{"formula": "Tl2ICl", "sg": "Amm2", "case": "-0.5% biaxial strain in the (001) plane", "xc": "rVV10", "remark": "doubtful", "longest Tl bond length in the first coordination shell [Å]": 3.794}
{"formula": "NaLaOSe", "sg": "P4/nmm, #129", "xc": "DFT-PBEsol", "Hill shear modulus [GPa]": 31.84, "Young's modulus E in the Hill approximation [GPa]": 80.96, "C11 [GPa]": 118.9, "C12 [GPa]": 33.95, "C13 [GPa]": 36.04}
{"formula": "Sc2YS3", "sg": "P-3m1, #164", "xc": "DFT-PBEsol", "enthalpy of formation [eV per atom]": -2.05}
{"formula": "cadmium oxide", "sg": "Fm-3m, #225", "case": "-1.2% biaxial strain in the (001) plane", "xc": "BLYP", "D(E) averaged from about 0.2 eV below to about 0.2 eV above E_F [states/eV per atom]": 0.227, "mean magnitude of the group velocity on the Fermi surface [10⁵ m/s]": 2.092, "elastic strain energy [meV atom⁻¹]": 2.066, "⟨σ_∥⟩ (tension positive) [GPa]": -2.147}
{"formula": "GaLi2", "sg": "Cmcm, #63", "case": "+2% uniaxial strain along [010]", "xc": "DFT (LDA)", "remark": "without LO-TO splitting", "maximum zone-center phonon frequency (no LO-TO splitting) [cm-1]": 445}
{"formula": "silicon", "sg": "Ia-3, #206", "case": "at 4 GPa", "xc": "WC", "V/N [A^3/atom]": 17.6, "observed": "Si (Ia-3) at ambient pressure: volume = 18.26 Å³/atom (diffraction)"}
{"formula": "ZrMgNa2Se4", "sg": "P2/m, #10", "case": "+1% biaxial strain in the (010) plane, other dimensions held", "xc": "HSE12", "computed VBM–CBM gap [eV]": 1.77}
{"formula": "scheelite yttrium niobate", "xc": "DFT (r2SCAN)", "V/N [A^3/atom]": 12.4, "observed": "YNbO4 (C2/c): volume = 12.22 Å³/atom (diffraction)"}
{"formula": "InGa4PAs4", "sg": "R3m", "case": "+1.5% biaxial strain in the (0001) plane, other dimensions held", "xc": "DFT (r2SCAN)", "elastic strain energy [meV atom⁻¹]": 5.498, "⟨σ_∥⟩ (tension positive) [GPa]": 2.428}
{"formula": "Ru4ZrMg", "sg": "F-43m, #216", "xc": "MS0", "D(E) averaged from about 0.2 eV below to about 0.2 eV above E_F [states/eV per atom]": 1.009}
{"formula": "Sr2BN2Br", "sg": "R-3m, #166", "xc": "DFT-PBEsol", "enthalpy of formation [eV per atom]": -1.50}
{"formula": "Cs3PS3", "sg": "R3m, #160", "xc": "r²SCAN+D4", "remark": "without LO-TO splitting", "maximum zone-center phonon frequency (no LO-TO splitting) [cm-1]": 448}
{"formula": "Mg2Sc2Rh3", "sg": "R-3m", "xc": "DFT (r2SCAN)", "phonon-limited basal-plane resistivity at room temperature [μΩ·cm]": 14.03, "300 K lattice-scattering resistivity along c [μΩ·cm]": 10.03, "electron-phonon mass enhancement parameter λ": 0.179, "electron mean free path (EMFP) at room temperature [nm]": 14.35}
{"formula": "alpha-Ti", "sg": "P63/mmc", "xc": "DFT-PBEsol", "ρ_0λ along c [10⁻¹⁶ Ω m²]": 9.810}
{"formula": "lead(II) oxide", "sg": "P42/mnm, #136", "xc": "SevenNet-0 (machine-learned potential)", "lowest Γ-point phonon frequency excluding acoustic modes (imaginary reported as negative) [cm-1]": -217.9}
{"formula": "calcium tellurate", "sg": "P2/c, #13", "xc": "evGW0@PBEsol", "computed minimum direct band gap [eV]": 4.697}
{"formula": "CoMo3", "sg": "Immm", "xc": "hybrid DFT (HSE06)", "D(E) averaged from about 0.2 eV below to about 0.2 eV above E_F [states/eV per atom]": 0.527, "degree of spin polarisation around E_F [%]": 1.71, "Hill shear modulus [GPa]": 113.2, "Young's modulus E in the Hill approximation [GPa]": 294.7, "maximum local spin moment [Bohr magnetons]": 2.120, "Hill-averaged Poisson ratio": 0.302}
{"formula": "tin monosulfide", "sg": "Pnma, #62", "case": "+1.2% uniaxial strain along [001]", "xc": "hybrid DFT (HSE06)", "computed VBM–CBM gap [eV]": 0.93, "observed": "unstrained SnS (Pnma): band gap = 1.1 eV"}
{"formula": "Fe3Ru3Zr2HfSi3", "sg": "Imm2, #44", "xc": "MACE-MPA-0 (machine-learned potential)", "enthalpy of formation [eV per atom]": -0.52}
{"formula": "TaAlMg2O6", "sg": "Fm-3m, #225", "xc": "DFT (r2SCAN)", "remark": "without LO-TO splitting", "maximum zone-center phonon frequency (no LO-TO splitting) [cm-1]": 979}
{"formula": "TiAl", "sg": "P63/mmc", "xc": "PET-OMAD-S (machine-learned potential)", "C44 [GPa]": 79.68, "Hill-averaged Poisson ratio": 0.224, "isotropic aggregate V_P [km s⁻¹]": 6.698, "polycrystalline transverse sound velocity [km s⁻¹]": 3.994, "Debye temperature from elastic wave velocities [K]": 521.8, "observed": "TiAl (γ, P4/mmm): Poisson's ratio = 0.238"}
{"formula": "CaGeN2", "sg": "I-42d, #122", "xc": "PET-OMat-S (machine-learned potential)", "V/N [A^3/atom]": 13.6}
{"formula": "CuCoHf2", "sg": "Fm-3m, #225", "xc": "AM05", "enthalpy of formation [eV per atom]": -0.25}
{"formula": "Al3Ga2As5", "sg": "Cm, #8", "xc": "SevenNet-l3i5 (machine-learned potential)", "V/N [A^3/atom]": 23.7}